At the QSGW level, BaHgSe2 [Pmc21] (on the r2SCAN+rVV10 structure) shows a calculated E_g (direct) of 2.20 eV. When BaHgSe2 (Pmc21) is measured, the band gap is 1.56 eV (optical diffuse reflectance spectroscopy).
According to PBE, ZnGa2O4 spinel has a lattice parameter a of 8.455 Å. In the lab, it shows a = 8.37 Å (spinel).
At the r2SCAN+D4 level, Ge1 Li2 Pb1 S4 [#121] shows a calculated energy band gap of 2.64 eV. As measured, it has a band gap of 2.41 eV.
At the revPBE level, zinc-blende AlAs [F-43m] shows a calculated energy band gap of 1.59 eV. When AlAs (F-43m) is measured, the band gap is 2.16 eV.
According to mBJ, Bi4 Ge1 Te7 [#164] (using the r2SCAN-rVV10 relaxed structure) has a calculated energy band gap of 0.87 eV. When Bi4 Ge1 Te7 (P-3m1) is measured, the band gap is 0.17 eV (layered, alternating Bi2Te3 quintuple and GeBi2Te4 septuple layers, PbBi4Te7 type, single crystal, 23 K, ARPES).
According to rev-vdW-DF2, HgIn2Se4 [I-4] has a ΔE_f of -0.42 eV/atom.
At the HSE06 level, skutterudite RhSb3 shows a calculated E_g (direct) of 0.17 eV.
At the HSEsol level, N2 O6 Sr1 [#205] shows an ε_∞ of 2.43. Experimentally, it has an electronic permittivity of 2.46.
According to PBE, Ag2 Ge1 In2 Se6 [#9] has a volume per atom of 27.8 Å3/atom. As measured, it has a volume of 25.76 Å³/atom (diffraction).
At the revPBE+D3 level, delafossite AgGaO2 [#166] shows a lattice parameter a of 2.997 Å and a c-axis lattice parameter of 18.732 Å. In experiments on it, a = 2.989, c = 18.534 Å (3-layer polytype, powder).
According to HSE06, Ti2SnC MAX phase [#194] has a lattice parameter a of 3.141 Å and a c-axis lattice parameter of 13.769 Å. In experiments on Ti2SnC (P63/mmc), a = 3.164, c = 13.69 Å (211 MAX phase, hexagonal, powder, 300 K, synchrotron XRD).
At the PBE0 level, orthorhombic LiCuVO4 shows an ε_∞ of 4.10.
At the PBE0 level, chalcopyrite CuInS2 [#122] shows a Debye temp. of 290 K. As measured, it has a Debye temperature of 273 K (chalcopyrite, low-temperature limit, T to 0 K).
According to HSE06+D3, scheelite-type CaMoO4 [I41/a] has a highest Γ phonon frequency (with NAC) of 954 cm-1.
According to optB88-vdW, orthorhombic GeS [#62] has a calculated E_g (direct) of 1.31 eV. When it is measured, the smallest direct gap is 1.7 eV (single crystal, 20 K, photoreflectance).
According to rev-vdW-DF2, wurtzite ZnS [P63mc] has an elastic constant C33 of 141 GPa, an elastic constant C44 of 27.0 GPa and an elastic constant C66 of 31.5 GPa. Experiment gives it a C33 of 140 GPa (single crystal, ultrasonic), a C44 of 29 GPa (single crystal, ultrasonic) and a C66 of 32.4 GPa.
At the revTPSS level, B3 Ni4 [#62] shows a lattice parameter a of 11.801 Å, a b lattice parameter of 2.972 Å and a c-axis lattice parameter of 6.491 Å. Measurements on it find a = 11.954, b = 2.982, c = 6.568 Å (diffraction, on the paper's own axes).
At the LDA level, N4 Th3 [#166] shows a calculated E_g (direct) of 1.76 eV.
At the SCAN level, 312 MAX phase Ti3GeC2 shows an incompressibility of 191 GPa. In experiments on it, the bulk modulus is 197 GPa (powder, diamond-anvil X-ray diffraction).
At the revPBE+D3 level, pyrochlore Nd2Zr2O7 shows a speed of sound for longitudinal waves of 6.68 km/s, a transverse acoustic velocity of 3.74 km/s and a Debye temp. of 515 K. Experimentally, it has a Debye temperature of 514 K (pyrochlore, powder, calorimetric, heat capacity).
At the HSE06 level, PbCrO4 [P21/c] shows a ΔE_f of -1.43 eV/atom. In the lab, it shows a formation enthalpy of -217.7 kcal/mol (298 K).
At the r2SCAN with independent particles and HSE06's gap, where absorption reaches 1 per μm level, Cu1 Nb3 O8 [#14] (at the r2SCAN geometry) (remark: by direct transitions alone, 0.08 eV above the indirect gap) shows a calculated optical bandgap (E_g^opt) of 1.86 eV. Measurements on it find a band gap of 1.27 eV (powder, optical absorption edge).
According to rVV10, rhodochrosite (MnCO3) has a calculated energy band gap of 2.09 eV.
According to HSE06, rock-salt CrN [Fm-3m] (on the r2SCAN structure) has a calculated E_g (direct) of 1.87 eV.